Computed values

triclinic C5H7N11O6 (space group P-1) by HSE06+D3(BJ) => cell volume per atom 10 Å^3/atom; vs expt.: volume = 9.97 Å³/atom (150 K, diffraction)
orthorhombic RbPaF6 (space group Cmme), P = 5 GPa by PBE0 => calculated E_g (direct) 7.195 eV
trigonal SiC (space group P3m1), under uniaxial strain of -2% in the [1-100] direction by mBJ => harmonic average of the effective mass of holes over crystal directions 0.624 m₀, median of the optical transition energies 8.498 eV; vs expt.: unstrained SiC (6H, P63mc): hole mass = 1 m_e
monoclinic Cs2HfF4Br2 (space group C2/m) by HSE06 hybrid DFT => calculated E_g (direct) 5.994 eV
orthorhombic NbMoB2 (space group Amm2), same cell size and shape as CrMoB2 by r2SCAN meta-GGA => electronic DOS in a window of about ±0.2 eV centered on the Fermi energy 0.318 states/eV per atom, mean Fermi speed 6.616 10⁵ m/s
Ta2Fe3Ni (space group R-3m), spins 120° order by DFT (PBEsol) (remark: doubtful) => electronic DOS in a window of about ±0.2 eV centered on the Fermi energy 1.588 states/eV per atom
cubic Hf3Pt (space group Pm-3n) by MACE-MPA-0 (machine-learned potential) => bulk elastic modulus 133 GPa
cubic perovskite SrNbO3 (space group Pm-3m) by rSCAN => cell volume per atom 13 Å^3/atom; vs expt.: SrNbO3 (Pnma): volume = 13.07 Å³/atom (diffraction)
triclinic C2H9N5S7 (space group P-1) by HLE17 (remark: doubtful) => harmonic average of the effective mass of holes over crystal directions 3.610 m₀
monoclinic VMo2Mn6Si3 (space group C2/m) by r2SCAN meta-GGA => electronic DOS in a window of about ±0.4 eV centered on the Fermi energy 0.692 states/eV per atom
monoclinic AgMgInTe3 (space group Cm) by DFT (PBEsol) => effective mass of electrons 0.07 m₀
hexagonal W3GaC2 (space group P63/mmc), P = 16 GPa by AM05 => cell volume per atom 12 Å^3/atom
CoIn2TiO6 (space group R3), +2.25% biaxial strain in the (0001) plane by PBEsol+DMFT => largest long-lived d-shell local moment in the paramagnetic state 2.858 Bohr magnetons, largest equal-time local magnetic moment of any d shell 2.884 Bohr magnetons
hexagonal YAu3B2 (space group P6/mmm) by vdW-DF2 => lowest optical phonon frequency at Γ (imaginary shown as negative) -45.07 cm^-1
orthorhombic ZrSi (space group Cmmm), same cell size and shape as NbSi by r2SCAN meta-GGA => electronic DOS in a window of about ±0.2 eV centered on the Fermi energy 0.451 states/eV per atom, mean Fermi speed 4.975 10⁵ m/s
trigonal Ru3RhCo6 (space group P3m1) by DFT (PBEsol) (remark: doubtful) => cell volume per atom 12 Å^3/atom